Computed values

r2SCAN predicts that Mg2Zn2SSe3 (space group Pmm2) has an atomic volume of 24 Å^3/atom.
As measured, BaSrMo2O8 (alloy, I41/a) has a band gap of 4.71 eV (nanostructure, UV-visible absorption). HSE06 predicts that BaSrMo2O8 (space group Pm) (-1.6% biaxial strain in the (100) plane) has a calculated electronic band gap of 5.7 eV.
MACE-MPA-0 (machine-learned potential) gives YAgZnAl2 (space group No. 107) an arithmetic mean of the Voigt and Reuss shear moduli of 35.40 GPa, an isotropic Young's modulus in the Voigt–Reuss–Hill (VRH) scheme of 93.27 GPa, a C11 of 107.6 GPa, a C12 of 67.02 GPa, a C13 of 72.85 GPa and a C33 of 131.0 GPa.
HSE06 gives LaThN2I (space group No. 11) (at 1 GPa) an atomic volume of 25 Å^3/atom.